GGA-PBEsol run on cubic K2SnCl6 (Fm-3m), +2% uniaxial strain along [111], other dimensions held finished: E(ε) − E(0) = 0.579 meV per atom, axial stress under uniaxial loading (tensile positive) = 0.476 GPa
MACE-MPA-0 (machine-learned potential) run on NiSi3P4 (I-42m), pressure: 6 GPa (remark: without LO-TO splitting) finished: ω_max(Γ) = 448 cm^-1
r²SCAN run on ZrGeSi2O8 (C2) finished: effective mass of electrons = 0.62 m_e
MACE-MPA-0 (machine-learned potential) run on Ni3Ag2Cu3In4 (P3m1) finished: V/N = 15.9 Å3/atom
GGA-PBEsol run on Sr2RuNbO6 (P4/mmm), uniaxial strain ε = +1% along [001] finished: net magnetization = 0.08 Bohr magnetons per atom
GGA-PBEsol run on InGa2As3 (P3m1) (remark: without LO-TO splitting) finished: ω_max(Γ) = 254 cm^-1
PET-OMat-S+D3(BJ) (machine-learned potential) run on Sn4Se5S3 (Cm), uniaxial strain ε = +1% along [100] finished: E(ε) − E(0) = 0.510 meV per atom, axial stress under uniaxial loading (tensile positive) = 0.649 GPa
PET-MAD-S 1.6+D3(BJ) (machine-learned potential) run on Hf3Si3N8 (R3), +0.75% uniaxial strain along [0001] finished: E(ε) − E(0) = 0.702 meV per atom, axial stress under uniaxial loading (tensile positive) = 2.588 GPa
GGA-PBE run on t-LaNbO4, under biaxial strain of +2% in the (001) plane finished: cell parameter a = 5.538 Å, unit cell dimension c = 11.52 Å, volumetric mass density = 5.560 g/cm3, mean nearest-neighbour (NN) spacing = 1.986 Å, min. O–1NN distance = 1.881 Å, largest O–ligand distance in the first coordination shell = 1.881 Å; vs observed: unstrained LaNbO4 (monoclinic, C2/c): density = 5.906 g/cm³ (powder, X-ray density, XRD unit cell)
DFT-LDA run on BiSbS3 (Cm) (remark: doubtful: it includes the strain energy of another functional's geometry) finished: formation enthalpy = -0.36 eV/atom
PBEsol+D3 run on CdHgMg2Se4 (Pmm2), sheared by +4.5% between the [010] and [100] axes finished: calculated minimum vertical band gap = 0.730 eV
r²SCAN+rVV10 run on NiIn3 (Immm) finished: calculated band gap = 0.00 eV
GGA-PBEsol run on NiTa2 (Fm-3m), uniaxial strain ε = -1.6% along [001] finished: volumetric mass density = 13.76 g/cm3, mean nearest-neighbour (NN) spacing = 2.545 Å, min. Ta–1NN distance = 2.545 Å, largest Ta–ligand distance in the first coordination shell = 2.545 Å, mean lateral strain ε_lat = 0.593 %
r²SCAN+SOC run on Ba2HfPbO6 (P4/mmm) finished: V/N = 15.1 Å3/atom
GGA-PBEsol run on SnGeO2, nanosheet finished: mean nearest-neighbour (NN) spacing = 1.988 Å, vertical height h between the lowest and highest atoms = 2.407 Å, cell parameter a = 3.126 Å, length of lattice vector b = 4.457 Å, first-shell ⟨d⟩ at the O site = 2.222 Å
GGA-PBEsol run on Ru7Ag3 (P-6m2) finished: V/N = 14.3 Å3/atom
GGA-PBEsol run on ScGaO3 (R3c) finished: calculated band gap = 3.87 eV
DFT-LDA run on hexagonal La2O3 (P-3m1), -3% biaxial strain in the (0001) plane finished: hole effective mass mh* harmonically averaged over directions = 1.252 m_e
DFT-LDA run on PbSn (R-3m), under biaxial strain of +3% in the (10-10) plane (remark: without LO-TO splitting) finished: ω_max(Γ) = 87 cm^-1
PET-OMat-S (machine-learned potential) run on CuGaTe2 (P4/mmm) finished: formation enthalpy = -0.07 eV/atom; vs observed: CuGaTe2 (I-42d): formation enthalpy = -168.2 kJ/mol
r²SCAN run on cuprite (Cu2O), +2.4% (001) biaxial strain, out-of-plane dimension fixed finished: mean nearest-neighbour (NN) spacing = 1.873 Å, min. Cu–1NN distance = 1.873 Å, largest Cu–ligand distance in the first coordination shell = 1.873 Å
DFT-LDA run on In2PAs (P-4m2) (remark: doubtful: the gap is so narrow that the bands may be crossed or inverted) finished: calculated band gap = 0.09 eV
AM05 run on Sc3Mn3Sn2 (P-6m2) finished: formation enthalpy = -0.07 eV/atom
GGA-PBEsol run on CaMg2Bi2 (P-3m1), +1% biaxial strain in the (0001) plane, other dimensions held finished: mean nearest-neighbour (NN) spacing = 3.010 Å, min. Mg–1NN distance = 2.938 Å, largest Mg–ligand distance in the first coordination shell = 2.979 Å
GGA-PBEsol run on Zn4Te3S (P-43m), -1.6% biaxial strain in the (001) plane (remark: doubtful) finished: low-frequency dielectric constant = 11.3
HSE run on HfTiO4 (I-4m2), uniaxial strain ε = +1% along [001] finished: calculated band gap = 3.78 eV; vs observed: HfTiO4 (orthorhombic, Pbcn): optical gap = 3.42 eV (film, annealed, indirect allowed transition, XPS Hf:Ti 0.38:0.62, optical absorption)
PBE+D3(BJ) run on Au2AgIn2 (P3m1), +1.5% biaxial strain in the (0001) plane finished: strain component in the direction normal to (0001) = -1.564 %
GGA-PBE run on HfZrO4 (P21/m), -0.5% biaxial strain in the (010) plane finished: E(ε) − E(0) = 0.576 meV per atom, average of the two in-plane principal stresses (tension taken as positive) = -1.330 GPa
GGA-PBEsol run on CuCo5Se8 (F-43m) finished: formation enthalpy = -0.34 eV/atom
GGA-PBEsol run on SrSnO2, sheet finished: mean nearest-neighbour (NN) spacing = 2.193 Å, vertical height h between the lowest and highest atoms = 2.279 Å, cell parameter a = 4.386 Å, length of lattice vector b = 11.31 Å, mean Sr-site bond distance (CN = 4) = 2.379 Å
rSCAN run on BP (P-6m2) (remark: doubtful: it includes the strain energy of another functional's geometry) finished: total energy per atom referenced to the wurtzite (B4) structure = 1450 meV per atom
GLLB-SC run on MgZn3O4 (I-42m), -1.5% biaxial strain in the (001) plane finished: calculated band gap = 3.16 eV; vs observed: Mg0.25Zn0.75O (alloy, wurtzite, P63mc): band gap = 3.8 eV (film, 300 K, optical absorption)